DFT results

DFT (PBE) gives PtPdAu2 (P2/m) (under uniaxial strain of +1.5% in the [001] direction) a V/N of 17 Å^3/atom.
revPBE predicts that TaTiMoP3 (P3m1) has a density of states within about 0.2 eV of the Fermi energy of 0.387 states/eV per atom.
DFT (PBE) predicts that WHfO4 (Cmmm) has a density of states within about 0.2 eV of the Fermi energy of 0.762 states/eV per atom.
DFT (PBEsol) predicts that Ca3Ag3P2As (P-6) (under uniaxial strain of -1% in the [1-100] direction) has an E_strain of 0.730 meV atom⁻¹ and an axial stress under uniaxial loading (tensile positive) of -1.136 GPa.
PBE+D3(BJ) gives Ga4TeSe2S (P3m1) (remark: doubtful) a ρ of 4.968 g/cm3.
DFT-LDA gives MgZnTe2 (R-3m) an average band velocity magnitude at EF of 4.513 10⁵ m/s.
DFT (PBEsol) gives YAlO3 (R-3c) a V/N of 10 Å^3/atom. Experimentally, YAlO3 (P63/mmc) has a volume of 12.34 Å³/atom (diffraction).
DFT (PBE) gives MgGePBi (R3m) (at 4 GPa) a ΔV/V of -8.279 %.
GFN1-xTB (tight binding) gives cubic Si3N4 (pressure: 1.5 GPa) a V/N of 9 Å^3/atom. Experimentally, Si3N4 (P63/m) at ambient pressure has a volume of 10.39 Å³/atom (200 K, diffraction).
optB88-vdW gives a free-standing 2D crystal of HfZrSe4 a softest optical mode frequency at q = 0 (negative if unstable) of 57.47 cm^-1.
DFT (PBE) predicts that NbSiC2 (P3m1) (+1.6% isotropic strain within the (0001) plane) has a density of states within about 0.4 eV of the Fermi energy of 0.353 states/eV per atom, an E_strain of 7.041 meV atom⁻¹ and a half-trace of the in-plane stress tensor (compression negative) of 5.706 GPa.
DFT (PBEsol) gives Cd4SeTe3 (R3m) a V/N of 33 Å^3/atom.
DFT (PBEsol) gives HfZr3Ru2N6 (P-3m1) a ρ of 8.907 g/cm3, a mean nearest-neighbor separation of 2.168 Å, a cell length a of 3.109 Å, a lattice parameter c of 16.44 Å and a mean distance between the ruthenium site and the 6 closest atoms of 2.210 Å.
DFT (r2SCAN) predicts that In3Sc5N8 (P3m1) has a ρ of 5.056 g/cm3, a mean nearest-neighbor separation of 2.158 Å, a cell length a of 3.737 Å, a lattice parameter c of 18.50 Å and a mean distance between the scandium site and the 4 closest atoms of 2.180 Å.
DFT (PBE) predicts that Al2PSb (R3m) (under uniaxial strain of -2% in the [0001] direction) has a cell length a of 4.159 Å, a lattice parameter c of 19.99 Å, a ρ of 3.439 g/cm3, a mean nearest-neighbor separation of 2.455 Å, a shortest bond length from Sb to its first coordination sphere of 2.602 Å and a longest center-to-vertex distance in the Sb coordination polyhedron of 2.649 Å.
PW91 predicts that RuZrTiN3 (P3m1) has a density of states within about 0.2 eV of the Fermi energy of 0.386 states/eV per atom.